First-principles data

- Hf2ZrMoC4 [C2/m]: PBE V/N 12 Å3/atom
- PbSb2Te4 [R-3m], under biaxial strain of +1.5% in the (0001) plane: r²SCAN+rVV10 cell parameter a 4.433 Å, lattice parameter c 41.64 Å, density 6.755 g/cm³, average nearest-neighbor distance ⟨d_NN⟩ 3.106 Å, min. Sb–1NN distance 3.028 Å, longest Sb bond length in the first coordination shell 3.202 Å [experiment: unstrained PbSb2Te4 (R-3m): a = 4.35, c = 41.712 Å (X-ray diffraction)]
- In2SeS [P-6m2]: r²SCAN+rVV10 E_form -0.7 eV/atom
- ZrMo3Se3Te5 [Pm], under biaxial strain of +1.5% in the (001) plane: PBE+D3(BJ) longest Mo bond length in the first coordination shell 2.984 Å, lattice strain perpendicular to the (001) planes -1.785 %
- titanium orthosilicate [F-43m]: rigid-ion Morse (force field) Voigt–Reuss–Hill shear modulus 34.33 GPa, VRH-averaged elastic modulus E 93.19 GPa, elastic tensor component C11 132.8 GPa, elastic tensor component C12 96.77 GPa, elastic tensor component C44 52.78 GPa, Poisson's ratio (Hill) 0.357
- tin dioxide [P3_221]: HSE06 calculated band gap 3.4 eV [experiment: SnO2 (P42/mnm): band gap 3.6 eV (300 K, optical)]
- Pb2ZrSnO6 [Amm2]: AM05 (remark: doubtful: it includes the strain energy of another functional's geometry) energy relative to the ordered Pmm2 structure -9.246 meV atom⁻¹
- WMoN2 [P63/mmc]: SCAN electronic DOS in a window of about ±0.4 eV centered on the Fermi energy 0.325 states/eV per atom
- Sc2GaAlN4 [Pmm2]: PET-MAD-S 1.6 (machine-learned potential) V/N 12 Å3/atom
- HfZr2O6 [C2], +2.4% strain applied along the [100] axis: PBEsol V/N 25 Å3/atom
- wurtzite cadmium sulfide [P6_3mc], initially wurtzite: r2SCAN E_form -0.8 eV/atom [experiment: formation enthalpy -161.9 kJ/mol (hexagonal)]
- GeSi2C3 [P63mc], -2.4% biaxial strain in the (11-20) plane, other dimensions held: PBE hole eff. mass (directional harmonic avg.) 0.596 m_0, E_strain 21.89 meV atom⁻¹, mean biaxial stress (tension positive) -13.73 GPa
- TiTaW2 [P-3m1]: PBEsol electronic DOS in a window of about ±0.4 eV centered on the Fermi energy 0.998 states/eV per atom
- Cs6OCl4 [R-3c], under biaxial strain of -1% in the (0001) plane: PW91 calculated direct band gap 2.120 eV
- HfCo6Ge6 [P6/mmm], -2.4% strain applied along the [1-100] axis: PBEsol electronic DOS in a window of about ±0.4 eV centered on the Fermi energy 0.757 states/eV per atom
- B20 nickel monosilicide, under biaxial strain of -1% in the (001) plane: PBE V/N 12 Å3/atom [experiment: unstrained NiSi (Pnma): volume 12.09 Å³/atom (diffraction)]
- InVC2 [P63mc]: PET-OMat-S+D3(BJ) (machine-learned potential) frequency of the lowest Γ-point optical mode (negative values denote imaginary frequencies) 47.37 1/cm
- Ag2Sb [R-3m]: PET-OMAD-S (machine-learned potential) bulk modulus B 83 GPa
- In5Ga3Se8 [P3m1]: PET-OMAD-S+D3(BJ) (machine-learned potential) (remark: without LO-TO splitting) top zone-centre optical mode 266 1/cm
- RbKAu2 [Fm-3m], at 1 GPa: PBEsol (remark: without LO-TO splitting) top zone-centre optical mode 117 1/cm
- K2CoPdF6 [P4/mmm], in the K2CoNiF6 lattice: PBEsol (remark: doubtful: a missing or small moment may come from starting with too little spin, or none) magnetization M 0.2 μB per atom
- PbSi2Ge3 [Cm], +0.75% biaxial strain in the (100) plane: MACE-MPA-0 (machine-learned potential) V/N 25 Å3/atom
- GaAlAs2 [P3m1], under biaxial strain of +3.6% in the (0001) plane: GW (G₀W₀@PBEsol) calculated band gap 1.0 eV
- ZrTa3Si4 [Pmm2]: PBE electronic DOS in a window of about ±0.2 eV centered on the Fermi energy 0.436 states/eV per atom